Computed values

| Compound | Space group | Case | Method | Remark | Result | lab value |
|---|---|---|---|---|---|---|
| lanthanum scandate | P2_1/m | - | HSE06 | - | calculated lowest direct bandgap 5.410 eV | LaScO3 (Pnma): band gap = 6.0 eV (onset of optical conductivity) |
| Mg3V2O8 | R-3m | - | GGA-PBEsol | - | median optical transition energy E_med 6.559 eV | - |
| FeGa | R-3m | Cd substituting for Ga (site 1 of 3), 1 in 13 | PET-OMat-S (machine-learned potential) | - | substitutional energy 2.1 eV | - |
| CdPbO3 | R-3 | (10-11) face, film thickness 9.3 Å | LDA | doubtful: it includes the strain energy of another functional's geometry | γ_surf 1.3 J/m2 | - |
| LaPdAgAl2 | Cmme | Zn substituting for Al (5-fold site), 1 in 12 | r²SCAN | - | N(E) within ~0.4 eV of EF 0.613 states/eV per atom | - |
| GeBi2Te4 | R-3m | Gd substitutional on Bi (GdBi), sublattice concentration 1/8 | rVV10 | - | cell spin magnetic moment 7 μB; maximum local spin moment 6.957 μB | - |
| Li2SrSe2 | P-3m1 | (11-20) surface, 10.7 Å film | HSE12s | - | E_vac − E_CBM 1.9 eV | - |
| MnFe2Ni | I4/mmm | (100) surface, 5.2 Å film | BEEF-vdW | - | total magnetic moment per atom 2.3 μB per atom | - |
| Cs2CuMnI6 | I4/mmm | - | GGA-PBEsol | - | K0 13 GPa | - |
| Zr2VTe4 | C2/m | (001) face, film thickness 12.1 Å | r²SCAN | - | γ_surf 1.1 J/m2 | - |
| Zr3MoAl2N2 | P3m1 | - | PET-OMat-S (machine-learned potential) | - | cell volume per atom 16 Å³/atom | - |
| In5AlAs3Sb3 | Pm | neutral In-on-As antisite (site 1 of 3), 24-atom cell | GGA-PBEsol | doubtful | cell spin magnetic moment 0.016 μB | - |
| ZrMoN2 | Pnma | - | GGA-PBEsol | - | N(E) within ~0.4 eV of EF 0.310 states/eV per atom; isotropic shear modulus μ (Hill approximation) 163.4 GPa; Young's modulus (Voigt–Reuss–Hill average) 415.8 GPa; Hill-averaged Poisson ratio 0.272; longitudinal sound speed in the polycrystalline material 7.937 km s⁻¹; vt (polycrystal) 4.441 km s⁻¹ | - |
| BaZnGe | P6_3/mmc | (11-20) face, film thickness 4.4 Å | r²SCAN | - | E_vac − E_VBM 2.7 eV | - |
| MoVTe4 | Cm | 2D sheet, thickness of 2 layers | mBEEF | doubtful | WF 5.1 eV | - |
| SnPtS3Te | Cm | P substitutional on Te (PTe) (site 1 of 2), sublattice concentration 1/4 | HSE06+D3(BJ) | doubtful: it includes the strain energy of another functional's geometry | substitutional energy 0.9 eV | - |
| WMo2S6 | Cm | - | DD-r2SCANH+SOC | - | calculated largest eigenvalue gap in the neighborhood of the Fermi level 1.341 eV; calculated HOMO-LUMO gap 1.341 eV | - |
| TaNO | C2/m | Ge substitutional on Ta (GeTa) (next to 3 N and 3 O), sublattice concentration 1/12 | r2SCAN+rVV10 | - | cell spin magnetic moment 1 μB; maximum local spin moment 0.569 μB | - |
| Ag2AlTe3 | Cc | (010) face, film thickness 19.9 Å | r²SCAN | - | WF 5.6 eV | - |
| CrAl3 | P6_3/mmc | (0001) face, film thickness 6.8 Å | r²SCAN | - | total magnetic moment per atom 0.8 μB per atom | - |
| In14Ga2GeP15 | P1 | - | r²SCAN | - | unit-cell parameter a 8.227 Å; cell length b 8.309 Å; lattice parameter c 13.80 Å | - |
| CaCu4P2 | P4_2/mnm | (001) face, film thickness 9.4 Å | r²SCAN | - | mean nearest-neighbor separation 2.374 Å; distance between the top and bottom atomic planes of the slab 7.844 Å; smallest interatomic separation 2.259 Å | - |
| Ti5Al11 | P4mm | neutral Al vacancy defect (VAl) (site 5 of 7), 32-atom supercell, Ti-rich conditions | optB88-vdW | doubtful: it includes the strain energy of another functional's geometry | defect formation energy 1.6 eV | - |
| Ti3WAl2C2 | P3m1 | neutral Al-on-C antisite (next to 6 Ti), 32-atom cell, from the pure elements | r2SCAN+SOC | - | defect formation energy 6.7 eV | - |